Compound  Symmetry  Case  Functional  Remark  Result  measured
MgO4  P2/m  -  GGA-PBEsol  doubtful: a missing or small moment may come from starting with too little spin, or none  electronic density of states near the Fermi level (within about 0.2 eV) 0.451 states/eV per atom  -
GaCr  Pm-3m, cubic  -1.6% uniaxial strain parallel to [111]  MACE-MPA-0 (machine-learned potential)  -  E_strain 2.285 meV atom⁻¹; uniaxial stress (tension positive) -3.243 GPa  -
AgAuZnSiS4  I-4  +2% biaxial strain in the (001) plane, other dimensions held  PET-OMAD-S (machine-learned potential)  -  E_strain 7.316 meV atom⁻¹; average in-plane normal stress (+ tensile, − compressive) 2.760 GPa  -
Sn3Y  I4/mmm, tetragonal  -  MACE-MPA-0 (machine-learned potential)  -  mean atomic volume 26.9 A^3/atom  -
NaK2P  P63/mmc, hexagonal  -  SevenNet-0 (machine-learned potential)  without LO-TO splitting  ω_max(Γ) 172 cm⁻¹  -
ordered TiCoCuIn0.5Al0.5  P-4m2, tetragonal  -  GGA-PBEsol  -  enthalpy of formation -0.31 eV/atom  -
ReHfS2Se2  P-3m1, trigonal  -  rVV10  without LO-TO splitting  ω_max(Γ) 321 cm⁻¹  -
CdK2H4  I4/mmm, tetragonal  -  SevenNet-0 (machine-learned potential)  -  mean atomic volume 16.4 A^3/atom  -
ordered Ba0.5Sr0.5Zn  R3m, rhombohedral  -  HSEsol  -  calculated bandgap 0.00 eV  -
CdKRbO2  I4mm, tetragonal  -  r²SCAN  -  mean atomic volume 23.0 A^3/atom  -
In5Cu  P4/mmm, tetragonal  -  SevenNet-0 (machine-learned potential)  -  enthalpy of formation 0.04 eV/atom  -
In2O3  Cmc21  -3% biaxial strain in the (001) plane  r²SCAN+rVV10  doubtful  hole conductivity effective mass (directional harmonic mean) 1.766 m0  -
ordered Ga0.8Al0.2P  R3m, rhombohedral  +0.8% biaxial strain parallel to (0001)  PET-OMAD-S+D3(BJ) (machine-learned potential)  -  E_strain 1.463 meV atom⁻¹; average in-plane normal stress (+ tensile, − compressive) 1.454 GPa  -
ilmenite-type TiNiO3  -  -1% uniaxial strain parallel to [0001]  HSE  -  calculated bandgap 4.06 eV  -
Pd2Pt3Fe2  C2/m, monoclinic  constrained to the Fe2Pt3Ni2 lattice  optPBE-vdW  -  electronic density of states near the Fermi level (within about 0.2 eV) 0.993 states/eV per atom; spin polarisation of the electronic states near the Fermi level -14.44 %; maximum local spin moment 2.777 Bohr magnetons  -
Ru4Rh2NiAl7  C2/m  -  r²SCAN+rVV10  doubtful: it includes the strain energy of another functional's geometry  enthalpy of formation -0.89 eV/atom  -
Y2Se3  R-3, rhombohedral  -  GGA-PBEsol  -  mean atomic volume 28.8 A^3/atom  -
BiInRbH  P3m1, trigonal  -  optB88-vdW  -  C44 12.77 GPa; Poisson's ratio (Voigt–Reuss–Hill average) 0.254; polycrystalline P-wave velocity 2.551 km/s; transverse sound velocity vt of the polycrystalline aggregate 1.464 km/s; Debye temperature derived from elastic moduli 153.4 K  -
FeSnPb2O6  R3  -  r²SCAN+rVV10  -  lattice parameter a 5.277 Å; c lattice constant 19.03 Å; theoretical density 7.434 g cm⁻³; mean distance to the closest neighbouring atom 2.014 Å  -
Ni4Ti3Ge2Si2  Immm, orthorhombic  -1% biaxial strain parallel to (001)  GGA-PBEsol  -  mean atomic volume 12.9 A^3/atom  -
TlNa2AsO4  I-42m, tetragonal  constrained to the Na2TlPO4 lattice  HSE  -  mean distance to the closest neighbouring atom 1.969 Å; mean distance d_avg of the 4 nearest atoms from the As site 1.694 Å  -
Cd6SnSiNF  F-43m  -  r²SCAN  -  mean atomic volume 20.1 A^3/atom  -
4Hb-TaSe2  P63/mmc  +2.4% biaxial strain in the (10-10) plane  r²SCAN+D3(BJ)  -  electronic density of states near the Fermi level (within about 0.4 eV) 0.542 states/eV per atom; E_strain 7.613 meV atom⁻¹; average in-plane normal stress (+ tensile, − compressive) 2.213 GPa  -
cubic ScK3F6  Fm-3m, cubic  -  r²SCAN  -  enthalpy of formation -3.53 eV/atom  -
CaAl2SiO6  Cc  -  GGA-PBEsol  -  calculated lowest direct band-gap energy E_dir 4.823 eV  -
AlGa2B2P5  R3m, rhombohedral  -1% uniaxial strain parallel to [0001]  PET-OMAD-S (machine-learned potential)  -  mean atomic volume 16.5 A^3/atom  -
Pd3Ni3V2  Fmmm, orthorhombic  constrained to the V2Pd3Au3 lattice  r²SCAN+rVV10  doubtful  total magnetic moment per atom 0.34 Bohr magnetons per atom  -
Rb2CaF2I2  I4/mmm  -  PET-MAD-S 1.6 (machine-learned potential)  -  bulk modulus B0 20 GPa  -
AlCdCuS3  Cm, monoclinic  -  SevenNet-l3i5 (machine-learned potential)  without LO-TO splitting  ω_max(Γ) 434 cm⁻¹  -
TiSrP2O8  P-3m1, trigonal  -  LAK  -  mean atomic volume 13.2 A^3/atom  TiSrP2O8 (C2/c): volume 12.90 Å³/atom (293 K, diffraction)
CuAu-type NiPt  -  -  PBEsol+DMFT  -  calculated bandgap 0.00 eV  Pt0.5Ni0.5 (alloy, disordered fcc, Fm-3m): band gap 0 eV (a metal, no gap)
Al2NiIr2MnSc2  P-4m2, tetragonal  -  GGA-PBEsol  -  electronic density of states near the Fermi level (within about 0.2 eV) 0.750 states/eV per atom; spin polarisation of the electronic states near the Fermi level -52.62 %; isotropic shear modulus μ (Hill approximation) 61.97 GPa; aggregate Young's modulus Y (VRH) 164.6 GPa; C11 281.2 GPa; C12 84.92 GPa  -